Simulation summary

VNbK2Cl6 (space group C2/m) was studied in r²SCAN+U, where its average volume per atom equals 25.9 Å3/atom.
Au3CuS2 (space group R-3m) was studied in r²SCAN+rVV10, where its average volume per atom equals 22.9 Å3/atom.
Within r²SCAN+U, KFeO2 (space group C2/c) is found to have an average volume per atom of 17.7 Å3/atom. When KFeO2 (Pbca) is measured, the volume is 15.55 Å³/atom (diffraction).
NaSbTe2 (space group C2/c) was studied in r2SCAN, where its average volume per atom equals 33.4 Å3/atom.